| crystal | symmetry | system | measured | functional | result |
|---|---|---|---|---|---|
| Pb7O4(BO3)Br3 | C2/c | - | - | PBE+D3 | E_f -1.33 eV/atom |
| Al1 La1 | Cmcm | - | - | BEEF-vdW | average volume per atom 26.6 Å³/atom |
| Ni5 Pr1 | P6/mmm | - | formation enthalpy = -161 kJ/mol (298 K, aluminium solution calorimetry) | RPBE | E_f -0.25 eV/atom |
| permingeatite (Cu3SbSe4) | - | - | - | revPBE | incompressibility 52 GPa |
| monazite-type LaVO4 | - | - | b = 7.283 Å (powder XRD at ambient pressure, on the paper's own axes) | rev-vdW-DF2 | cell parameter a 6.720 Å; lattice constant b 7.287 Å; cell parameter along the c axis 8.390 Å; angle between the a and c axes 125.78 deg |
| 2H-MoSe2 | - | cell and ions relaxed in r2SCAN+rVV10 | band gap = 1.1 eV (indirect) | LC-ωPBE | calculated VBM–CBM gap 5.38 eV |
| Fe4 O5 | Cmcm | - | - | HSEsol | Fe spin moment 3.80 Bohr magnetons; O spin moment 0.20 Bohr magnetons |
| wurtzite CdSe | - | - | band gap = 1.74 eV (hexagonal) | LAK | calculated VBM–CBM gap 1.27 eV |
| yellow-phase CsPbI3 | - | - | a = 10.45, b = 4.796, c = 17.76 Å (single crystal, 295 K, single-crystal X-ray diffraction, on the paper's own axes) | vdW-DF2 | cell parameter a 10.840 Å; lattice constant b 4.996 Å; cell parameter along the c axis 18.319 Å |
| eulytine-type Bi4Ge3O12 | - | - | C11 = 115.8 GPa (single crystal, 298 K), C12 = 27 GPa (single crystal, 298 K) | vdW-DF-cx | rigidity modulus μ of the isotropic aggregate 43.8 GPa; isotropic Young's modulus 105 GPa; polycrystalline Poisson's ratio ν 0.198; elastic stiffness constant C11 120 GPa; elastic stiffness constant C12 26.8 GPa; elastic stiffness constant C13 26.8 GPa |
| B1 CrN | - | - | formation enthalpy = -124 kJ/mol (cubic) | PBE+U | E_f -0.42 eV/atom |
| tetragonal Mo5Si3 | I4/mcm | - | volume = 14.17 Å³/atom (diffraction) | r2SCAN | average volume per atom 14.2 Å³/atom |
| MnP-type CoP | - | - | - | RPBE | net magnetic moment μ 0.00 μ_B/atom |
| Ge1 Mn1 Ru2 | Fm-3m | - | a = 5.985 Å (powder) | LDA | cell parameter a 5.881 Å |
| wadeite-type K2Si4O9 | - | - | - | HSEsol | calculated minimum direct energy gap 6.99 eV |
| Dy1 O4 V1 | I4_1/amd | - | volume = 13.34 Å³/atom (diffraction) | PBEsol, at 300 K with vibrations, on the crystal relaxed again in that | average volume per atom 13.2 Å³/atom |